Calculated properties

At the GGA-PBEsol level, a (11-20)-oriented surface of RbIrPoO6 (P312) (5.5 Å thick layer) shows a magnetic moment of 0.00 Bohr magnetons per atom.

At the GGA-PBEsol level, Ti substituting for Ge in GeCu2O4 (C2/c) (1 in 4) shows a substitution energy of -4.04 eV.

According to SevenNet-l3i5 (machine-learned potential), a Rb_Ba center (10-fold site) in Ba3AlO5 (I4/mcm) (sublattice concentration 1/24) has a substitution energy of 3.92 eV.

According to PET-MAD-S 1.6 (machine-learned potential), VW3Rh8 (C2/m) has a bulk modulus K of 224 GPa.

At the HSE06 level, Zn substituting for Hg in β-HgS (F-43m) (6.25% Zn) (remark: doubtful: differences from other cells or methods may come from unequal k-meshes, smearings or other settings) shows a calculated max. energy gap near EF of 0.520 eV and a calculated energy separation between the highest filled and lowest empty states of 0.520 eV. As measured, HgS (F-43m) has an optical gap of 0.54 eV (film, absorption edge from transmission and reflection).

According to GGA-PBEsol, PbSn5SeS5 (P1) has an average nearest-neighbor distance around S (CN = 6) of 2.892 angstrom.

At the AM05 level, MgRh6SiAs3 (P-6m2) shows a density of states N(E) averaged over approximately EF ± 0.4 eV of 0.465 states/eV per atom.

At the r2SCAN+D3(BJ) level, a 2D form of ThNI (P4/nmm) (2-layer-thick film) shows a mean nearest-neighbor separation of 2.738 angstrom, a z_max − z_min of the atomic positions of 15.62 angstrom and a mean interlayer spacing ⟨d⟩ of 9.348 angstrom.